Computed values

Q: What does DFT (r2SCAN) give for CuFeBi [#129]?
A: The elastic constant C13 is 55.03 GPa, the elastic constant C33 is 78.11 GPa, the elastic constant C44 is 40.13 GPa, the largest spin moment on one atom is 2.954 μB, the orbital moment of the most magnetic element is 0.098 μB and the Poisson's ratio (Hill average) is 0.304.

Q: What does DFT (LDA) give for AlB2-type VB2 (-0.8% (0001) biaxial strain)?
A: The volume is 7 Å³/atom.
Experiment gives unstrained VB2 (P6/mmm) a volume of 7.82 Å³/atom (diffraction).

Task: estimate the DFT (r2SCAN) result for ScF3 [#194].
Answer: theoretical band gap 5.4 eV

Q: What does DFT-PBEsol give for Ti3Ru [#71]?
A: The density of states within about 0.2 eV of the Fermi level is 1.093 states/eV per atom and the mean Fermi velocity is 2.727 10⁵ m/s.

Q: What does hybrid DFT (HSE06) give for Mg2CdHgSeTe3 [#6]?
A: The electron effective mass is 0.14 m_e.

Task: estimate the DFT-PBEsol result for Ba2OHI [P-1] (P-1 order with 43% unlike pairs) (remark: doubtful: it relaxed to a cell whose proportions differ from the given one's by over 8%).
Answer: energy relative to the C2/m order 0.462 meV/atom

Q: What does DFT (r2SCAN) give for Fe3Sn2Ge [#191] (magnetic configuration: parallel)?
A: The density of states within about 0.2 eV of the Fermi level is 0.491 states/eV per atom and the largest spin moment on one atom is 2.567 μB.

Task: estimate the hybrid DFT (HSE06) result for Ba2SiO4 [#11].
Answer: electron effective mass 0.46 m_e